Calculated properties

antiperovskite Lu3InN by r2SCAN → bulk elastic modulus 104 GPa
δ-WN (P-6m2) by r2SCAN → bulk elastic modulus 402 GPa; vs experiment: bulk modulus = 342 GPa (powder, hydrostatic volume compression)
CuZn (P213) by r2SCAN → bulk elastic modulus 125 GPa; vs experiment: CuZn (phase not stated): bulk modulus = 116.2 GPa (293 K, cubic, from single-crystal elastic constants)
LiCuMnSe2 (P3m1) by r2SCAN → bulk elastic modulus 41 GPa
MnGa3As4 (I-42m) by r2SCAN → bulk elastic modulus 67 GPa
CuVO2 (R-3m) by r2SCAN → bulk elastic modulus 167 GPa
Sr2NbMoO6 (P2_1/c) by r2SCAN → bulk elastic modulus 174 GPa
CrHf31N16 (Pm) by r2SCAN → bulk elastic modulus 195 GPa
Co5Ge (Cmmm) by r2SCAN → bulk elastic modulus 182 GPa
Ca2LuY2Co5C5 (P42/mmc) by r2SCAN → bulk elastic modulus 113 GPa
calcite-type barium carbonate by r2SCAN → bulk elastic modulus 57 GPa; vs experiment: BaCO3 (Pnma): bulk modulus = 50.4 GPa (high-pressure X-ray diffraction)
V6InGa (P4/mmm) by r2SCAN → bulk elastic modulus 141 GPa
Er2Mn3Si (R-3m) by r2SCAN → bulk elastic modulus 71 GPa
MgCrC (Pbcm) by r2SCAN → bulk elastic modulus 129 GPa
Hf2Pd (I4/mmm), no spin by r2SCAN → bulk elastic modulus 144 GPa
calcium difluoride (P4/nmm) by r2SCAN → bulk elastic modulus 80 GPa; vs experiment: CaF2 (Fm-3m): bulk modulus = 84.1 GPa (single crystal, 298 K, from single-crystal elastic constants)